SrPtGa2Ge (Imm2) / r2SCAN / magnitude of C<sub>Q</sub>(Ge) 13.3 MHz / highest pure quadrupole resonance frequency of germanium 2.04 MHz
TmCuS2 (Pnma) / r2SCAN / atomic volume 19.9 Å^3/atom [experiment: volume = 20.40 Å³/atom (diffraction)]
orthorhombic CsMgInF<sub>6</sub> (Imma) / r2SCAN / average QTAIM atomic volume of Cs 38.9 Å^3 / average QTAIM atomic volume of Mg 4.4 Å^3 / average QTAIM atomic volume of In 11.1 Å^3 / average QTAIM atomic volume of F 15.9 Å^3
monoclinic La<sub>2</sub>BiNiO<sub>6</sub> (P2<sub>1</sub>/c) / r²SCAN+U / bulk-to-shear modulus ratio 2.76 / longitudinal wave velocity 5.25 km s⁻¹ / shear-wave speed c<sub>s</sub> 2.59 km s⁻¹ / Debye sound velocity v<sub>D</sub> 2.91 km s⁻¹ / Θ<sub>D</sub> 360 K / minimum lattice thermal conductivity κ<sub>min</sub> 1.0 W/(m K)